Simulation summary

Zn₂CdTe₃ (I4̄m2, tetragonal) (applied [001]–[110] shear of +1.5%) was studied in PET-MAD-S 1.6 (machine-learned potential), where its energy relative to the unstrained structure equals 0.520 meV per atom and its shear stress equals 0.381 GPa.
silver bismuth selenide (AgBiSe₂) (P4/mmm, tetragonal) was studied in PBE, where its average volume per atom equals 25 Å3/atom. Measurements on AgBiSe2 (R-3m) find a volume of 24.77 Å³/atom (diffraction).
Within LDA, a freestanding sheet of ordered MoSe₀.₅S₁.₅ (strained -1.6% along both in-plane axes) is found to have an energy relative to the unstrained structure of 8.739 meV per atom and an avg. in-plane σ_2D (tension > 0) of -2.938 N/m.
LiMn2Te4 (Fd-3m) (spins ferromagnetic) was studied in r2SCAN (remark: doubtful: the average over energy may be far from the value at the Fermi level itself, and can even change the other way), where its spin polarisation of the electronic states near the Fermi level equals 87.30 %.
Within r2SCAN, Ag (Fm-3m) is found to have a c44 of 45.01 GPa. Experimentally, it has a C44 of 46.1 GPa (fcc, 298 K).
Within LDA, monoclinic ZrO2 (P21/c) is found to have a m_e* of 1.33 mₑ.
Within PBEsol, Ni₃PtSi₄ (Pm, monoclinic) (with the lattice vectors of PtNi₃Ge₄) is found to have an avg. NN distance r_NN of 2.357 angstrom and an average Si-site bond length (first coordination sphere) of 2.500 angstrom.
V₃WSeTe₇ (Pm, monoclinic) ((001) in-plane biaxial strain of +1%, no out-of-plane cell relaxation) was studied in r2SCAN+rVV10, where its avg. NN distance r_NN equals 2.660 angstrom, its shortest bond length from Te to its first coordination sphere equals 2.630 angstrom and its d_max from Te to its first coordination shell equals 2.848 angstrom.
Within rigid-ion Morse (force field), Sn₃Zn₂O₈ (C2/m, monoclinic) is found to have an average volume per atom of 12 Å3/atom.
Within HSE06, Ti₂PbSrO₆ (P4/mmm, tetragonal) ((001) in-plane biaxial strain of -3%, no out-of-plane cell relaxation) is found to have a calculated electronic band gap of 3.1 eV. In experiments on Pb0.5Sr0.5TiO3 (alloy), the optical gap is 3.55 eV (film).
Within PBE, α′-gallium sesquisulfide (Cc, monoclinic) (applied [100]–[010] shear of +6.75%) is found to have an avg. NN distance r_NN of 2.287 angstrom, a shortest bond length from S to its first coordination sphere of 2.238 angstrom and a d_max from S to its first coordination shell of 2.386 angstrom.
silicon nitride (Si₃N₄) (P6₃/m, hexagonal) (at a pressure of 15 GPa, P63 starting geometry) was studied in GFN1-xTB (tight binding), where its average volume per atom equals 11 Å3/atom. When Si3N4 (P63/m) at ambient pressure is measured, the volume is 10.39 Å³/atom (150 K, diffraction).
Zn₃S₂Se (Imm2, orthorhombic) ((010) biaxial strain, ε = -3%) was studied in PBEsol, where its energy relative to the unstrained structure equals 16.31 meV per atom and its mean biaxial stress (tension positive) equals -4.198 GPa.
InCu₂YO₄ (C2/m, monoclinic) was studied in LDA, where its formation energy from the elements equals -1.9 eV per atom.
Within PBEsol, ordered Si₀.₇₅Ge₀.₂₅O₂ (R3̄, rhombohedral) is found to have a m_e* of 0.38 mₑ.
Within PBE, FeRbTe₂ (C2/c, monoclinic) is found to have a calculated electronic band gap of 0.3 eV.
Within PBEsol, sphalerite (zinc sulphide) (applied [001]–[110] shear of +2.4%) is found to have a lowest zone-center optical phonon frequency (negative if imaginary) of 276.5 1/cm, an average electronic part of the relative permittivity of 6.101 and a static refractive index n(0) averaged over directions of 2.470. In experiments on unstrained ZnS (zincblende, F-43m), the electronic permittivity is 5.07 and the refractive index is 2.25 (at 10600 nm).
Within SevenNet-l3i5+D3(BJ) (machine-learned potential), ordered In₀.₇₅Al₀.₂₅P (P3m1, trigonal) is found to have an average volume per atom of 24 Å3/atom.
Ir₃CrYB (P6/mmm, hexagonal) was studied in PBE, where its formation energy from the elements equals -0.5 eV per atom.
Within optB88-vdW, zinc silicon nitride (ZnSiN₂) (R3̄m, rhombohedral) is found to have an average volume per atom of 9 Å3/atom.
Within MACE-MPA-0 (machine-learned potential), SnCdGe₂O₇ (C2, monoclinic) (under uniaxial strain of +2% in the [100] direction, other dimensions fixed) is found to have an energy relative to the unstrained structure of 3.040 meV per atom and an axial stress under uniaxial loading (tensile positive) of 3.563 GPa.
Within PET-OMat-S (machine-learned potential), HfSi₅C₆ (P3m1, trigonal) is found to have a formation energy from the elements of -0.1 eV per atom.
sodium manganese dioxide (NaMnO₂) (P1̄, triclinic) ((001) biaxial strain, ε = -3.6%) was studied in PET-OMat-S (machine-learned potential), where its energy relative to the unstrained structure equals 24.73 meV per atom and its mean biaxial stress (tension positive) equals -10.39 GPa.
Ag3AuI4 (P3m1) (-1.5% biaxial strain in the (0001) plane, other dimensions held) was studied in GFN1-xTB (tight binding), where its calculated electronic band gap equals 2.1 eV.
Al₃PAs₂ (P3m1, trigonal) was studied in LDA, where its calculated electronic band gap equals 1.2 eV.
Within mBJ, NaLiY2Se4 (Cm) (on the lattice of NaLiY2S4) is found to have a m_e* of 0.45 mₑ.
Within PBE, In₄NiPr (Cmcm, orthorhombic) is found to have a unit-cell parameter a of 4.496 angstrom, a b of 16.94 angstrom and a c lattice constant of 7.290 angstrom.
Within PET-OMat-S+D3(BJ) (machine-learned potential), vanadium dichloride (VCl₂) (C2/m, monoclinic) ((001) biaxial strain, ε = +2.25%) (remark: doubtful: it relaxed to a cell whose proportions differ from the given one's by over 8%) is found to have an average volume per atom of 21 Å3/atom.
wurtzite indium(III) antimonide was studied in PBEsol, where its average volume per atom equals 35 Å3/atom. When InSb (F-43m) is measured, the volume is 33.85 Å³/atom (diffraction).
ordered PtNiGe₀.₅Si₁.₅ (Pm, monoclinic) ((001) biaxial strain, ε = -1.6%) was studied in optB88-vdW, where its average DOS within approximately ±0.2 eV of the Fermi level equals 0.257 states/eV per atom.
WSSe (P3̄m1, trigonal) was studied in optB88-vdW (remark: without LO-TO splitting), where its highest optical phonon frequency at Γ equals 412 1/cm. In experiments on WSSe (P3m1), the highest zone-centre phonon is 422 cm⁻¹ (film, 1 layer, 10 K, Raman).
Within GFN1-xTB (tight binding), rutile titania (P4₂/mnm, tetragonal) ((001) in-plane biaxial strain of -3%, no out-of-plane cell relaxation) is found to have an energy relative to the unstrained structure of 17.93 meV per atom and a mean biaxial stress (tension positive) of -11.32 GPa.